1. LaNi6Zn6 [Immm]: DFT (r2SCAN) volume 13.6 Å³/atom
2. Ta₃Sb(PO₄)₆ [No. 146]: DFT (r2SCAN) volume 14.5 Å³/atom
3. BaCaAl₄O₈ [No. 162]: DFT (r2SCAN) volume 12.8 Å³/atom
4. Au₈Zn [No. 71]: DFT (r2SCAN) volume 17.2 Å³/atom
5. Y2MgFeC [P4/mmm]: DFT (r2SCAN) volume 19.5 Å³/atom
6. LiTlCuF₆ [No. 163]: DFT (r2SCAN) volume 12.1 Å³/atom
7. Ca₃(SO₄)₃·2H₂O [No. 5]: DFT (r2SCAN) volume 11.0 Å³/atom
8. Ba₂CuF₆ [No. 12]: DFT (r2SCAN) volume 14.5 Å³/atom; vs experiment: Ba2CuF6 (Cmce): volume = 15.09 Å³/atom (diffraction)